DFT results

Q: What does r²SCAN give for Cr2GaC [P63/mmc]?
A: The pressure coefficient of the highest-frequency mode is 4.5 cm-1/GPa, the Grüneisen constant of the highest-frequency vibration is 0.93, the lowest mode Grüneisen constant from 50 cm-1 upwards is 0.57 and the B is 147 GPa.
Measurements on it find a bulk modulus of 188 GPa (powder, synchrotron XRD in a diamond anvil cell to 50 GPa).